Calculated properties

rock-salt LiCl; DFT-PBEsol; computed band gap 6.1 eV [expt.: band gap 9.4 eV]
triclinic HfZrBr7Cl (#1); HSE06@PBE; computed band gap 4.2 eV
chalcopyrite MgSnAs2, (110) surface, film 8.7 angstroms in thickness; hybrid DFT (HSE06); computed band gap 1.5 eV
monoclinic NbSnS3Se (#8), two-dimensional structure, 1L; DFT (LDA); computed band gap 0.0 eV
Sb3GaSe4Te2 (Cm); hybrid DFT (HSE06); computed band gap 0.5 eV
Ga2Al4P2Sb3As (P1); DFT (r2SCAN); computed band gap 1.2 eV
monoclinic In2Ge2O7, (110) surface, film 5.2 angstroms in thickness; HSE06@PBE; computed band gap 3.4 eV [expt.: bulk In2Ge2O7 (C2/m): band gap 4.43 eV]
MgO, (110) surface, film 4.5 angstroms in thickness; PBE0@PBE; computed band gap 3.6 eV [expt.: bulk MgO (rock-salt, Fm-3m): band gap 7.8 eV (approximate)]
monoclinic MoGeSi (#11), (010) surface, film 5.1 angstroms in thickness; DFT-PBEsol; computed band gap 0.0 eV
CdHgS2, (11-20) film, about 8 Å thick; hybrid DFT (HSE06); computed band gap 2.3 eV
monoclinic Ga3AlB2P6 (#8); PBE0@PBE; computed band gap 2.2 eV
Cs2NaLiH4O4 (Cm); DFT (r2SCAN); computed band gap 3.3 eV
gamma-Si3N4 (Fd-3m); HSE06@PBE; computed band gap 4.7 eV [expt.: band gap 4.8 eV (cubic spinel, powder, soft X-ray absorption and emission spectroscopy)]
tetragonal SnGeO4 (#113), (100) surface, film 7.0 angstroms in thickness; PBE0@PBE; computed band gap 3.9 eV
germanane (GeH) (#164); PBE0@PBE; computed band gap 2.3 eV
LaFe2P2, (101)-oriented film, around 7 Å in thickness, indices relative to the ordered structure's axes, outermost P exchanged for Bi; DFT-PBE; computed band gap 0.0 eV
TiAu2 (I4/mmm), (001) surface, 16.9 Å film; DFT (r2SCAN); computed band gap 0.0 eV
monoclinic Ni2Cu5 (#12), (100) surface, film 4.0 angstroms in thickness; AM05; computed band gap 0.0 eV
tetragonal SnPb2S3 (#139), (110) surface, film 8.9 angstroms in thickness; HSE06@PBE; computed band gap 1.2 eV
orthorhombic WMoTe4 (#59); HSE06@PBE; computed band gap 1.2 eV
hexagonal K3P (#194), (0001) surface, film 15.2 angstroms in thickness; DFT-PBE; computed band gap 0.2 eV
trigonal InGaS2 (#164); HSE06@PBE; computed band gap 1.7 eV
orthorhombic PdNiGeSi (#31), (100) surface, film 3.5 angstroms in thickness; PW91; computed band gap 0.0 eV
trigonal MgCd2O3 (#156); hybrid DFT (HSE06); computed band gap 1.6 eV